First-principles data

orthorhombic W3TaSe8 (space group Imm2, No. 44) by DFT-LDA -> average volume per atom 19.9 Å3/atom
rhombohedral Mn3CoLi2O8 (space group R-3m, No. 166), uniaxially strained by +2% along [11-20] by DFT (PBE) -> average volume per atom 9.7 Å3/atom
tetragonal MnBaSb2 (space group I4/mmm, No. 139), pressurized to 2 GPa by DFT (PBEsol) -> average volume per atom 27.6 Å3/atom [experimental value: MnBaSb2 (I4/mmm) at ambient pressure: volume = 31.22 Å³/atom (diffraction)]
AlVGe2 (space group R3m), at 10 GPa by PET-MAD-S 1.6 (machine-learned potential) -> average volume per atom 16.6 Å3/atom
monoclinic VCa2TeO6 (space group C2/m, No. 12) by DFT (PBE) -> average volume per atom 12.6 Å3/atom
tetragonal Zr3HfO8 (space group P-4m2, No. 115), (001) in-plane biaxial strain of +1.6% by rev-vdW-DF2 -> average volume per atom 11.5 Å3/atom
rhombohedral Mg2F3Cl (space group R3m, No. 160), pressurized to 2 GPa by MACE-MPA-0 (machine-learned potential) -> average volume per atom 13.2 Å3/atom
monoclinic Mo3ZrCr4N8 (space group Cm, No. 8), uniaxially strained by -3.6% along [010] by PET-OMat-S (machine-learned potential) -> average volume per atom 9.3 Å3/atom
orthorhombic Al3NiRu2 (space group Pmmm, No. 47), uniaxially strained by +1.5% along [100] by PET-MAD-S 1.6 (machine-learned potential) -> average volume per atom 12.9 Å3/atom
trigonal Al2BeCSi (space group P3m1, No. 156), pressurized to 3 GPa by r2SCAN meta-GGA -> average volume per atom 14.2 Å3/atom
monoclinic Hg3MgS3Se (space group Pm, No. 6) by DFT (PBE) -> average volume per atom 26.9 Å3/atom
trigonal VInC2 (space group P3m1, No. 156), uniaxially strained by +1% along [0001] by PET-MAD-S 1.6 (machine-learned potential) -> average volume per atom 13.9 Å3/atom
orthorhombic Sn3Ag12Sb (space group Pmm2, No. 25) by DFT (PBEsol) -> average volume per atom 18.3 Å3/atom
wurtzite SiGe (space group P63mc, No. 186) by GFN1-xTB (tight binding) -> average volume per atom 23.2 Å3/atom
monoclinic Ga4AsSb3 (space group Cm, No. 8), pressurized to 1 GPa by MACE-MPA-0 (machine-learned potential) -> average volume per atom 27.7 Å3/atom
Cu2GaAlTe4 (space group I-4) by DFT (PBE) -> average volume per atom 28.3 Å3/atom